Calculated properties

[r2SCAN meta-GGA] trigonal Ga4Al2O9 [#165]: bulk modulus K = 242 GPa
[HSE06 hybrid DFT] InAsTe [Pnma]: computed smallest valence-to-conduction band separation at the same k-point = 0.72 eV, computed E_g (with SOC) = 0.65 eV
[HSE06 hybrid DFT] monoclinic IrV3O9 [#15]: computed smallest valence-to-conduction band separation at the same k-point = 1.71 eV
[r²SCAN+rVV10] NaCN2H [Pbcm]: total magnetic moment per atom = 0.0 μB/atom
[r²SCAN+rVV10, for its lowest face] Sr5In2Bi6 [Pbam]: specific surface energy = 0.52 J/m^2, electron work function = 3.52 eV
[r2SCAN meta-GGA] Fe2Si [P-3m1], (01-12) surface: surface energy = 2.1 J/m^2
[r2SCAN meta-GGA] trigonal AgAlS2 (silver aluminum sulfide) [#156], (10-11) face: surface energy = 0.3 J/m^2
[HSEsol] Hg3CdTe4 [P-43m]: volume = 34 Å³ per atom
[r²SCAN+rVV10] tetragonal Nb5S4 [#87], (130) face: surface energy = 1.4 J/m^2
[r²SCAN+rVV10] NdAuSb2 [P4/nmm]: volume = 25 Å³ per atom
[r²SCAN+rVV10] monoclinic La4GeAsTe2 [#10]: mass density = 6.22 g cm⁻³, energy relative to competing phases = -3 meV/atom, E_coh = 5.35 eV/atom, DOS at E_F = 0.30 per eV per atom
[r²SCAN+rVV10] orthorhombic La5Sn2Ge [#55]: formation energy from the elements = -0.8 eV/atom
[r2SCAN meta-GGA] orthorhombic La2CoO4: mass density = 6.90 g cm⁻³, energy relative to competing phases = 28 meV/atom, E_coh = 6.37 eV/atom
[r²SCAN, harmonic] β-aluminum titanate [#63]: lowest optical phonon frequency ω_opt(Γ) in r2SCAN (< 0 if imaginary) = 167 1/cm, highest Γ-point phonon frequency without LO-TO splitting (r2SCAN) = 896 1/cm, lowest phonon frequency at cell-doubling wave vectors from r2SCAN (negative values denote imaginary modes) = 89 1/cm, frequency of the most unstable phonon mode from r2SCAN (negative, or 0 if all modes are stable) = 0 1/cm, highest lattice vibrational frequency from the r2SCAN meta-GGA = 957 1/cm, average phonon frequency (r2SCAN) = 457 1/cm
[r2SCAN meta-GGA] cubic PdAsSe [#198]: volume = 19 Å³ per atom; vs observed: volume 18.87 Å³/atom (diffraction)
[r²SCAN+U] spinel manganese ferrite [#227], (100) face: surface energy = 1.3 J/m^2
[r2SCAN meta-GGA] tetragonal Nb5Ga3 [#140], (210) face: surface energy = 2.4 J/m^2
[r2SCAN meta-GGA] tetragonal SnGeS4 [#82]: shear modulus of elasticity = 12 GPa, elastic modulus (E) = 29 GPa
[r2SCAN meta-GGA] hexagonal LuRh3B2 [#191]: surface energy of the most stable facet and termination = 1.92 J/m^2
[r2SCAN meta-GGA] rhombohedral Hg5Te4S [#160], (11-20) face (remark: on (11−20), next to Hg and S): kinetic barrier to dissociative adsorption of H2 gas with the r2SCAN meta-GGA = 0.842 eV, DFT-r2SCAN energy of side-by-side H2 dissociation products = 0.19 eV, r2SCAN transition-state energy for H2 dissociation = 0.84 eV
[r2SCAN meta-GGA] tetragonal LaNi2Ge2 [#139]: mass density = 7.69 g cm⁻³, energy relative to competing phases = -26 meV/atom, E_coh = 4.90 eV/atom, DOS at E_F = 0.80 per eV per atom
[r²SCAN+rVV10] La4ZnTe3 [Cmmm], (201) surface: work function = 3.0 eV
[r²SCAN+rVV10] monoclinic Nb10C7 [#12]: total magnetic moment per atom = 0.0 μB/atom
[r2SCAN meta-GGA] orthorhombic In5As3Se3 [#25]: mass density = 5.27 g cm⁻³, energy relative to competing phases = 10 meV/atom, E_coh = 3.08 eV/atom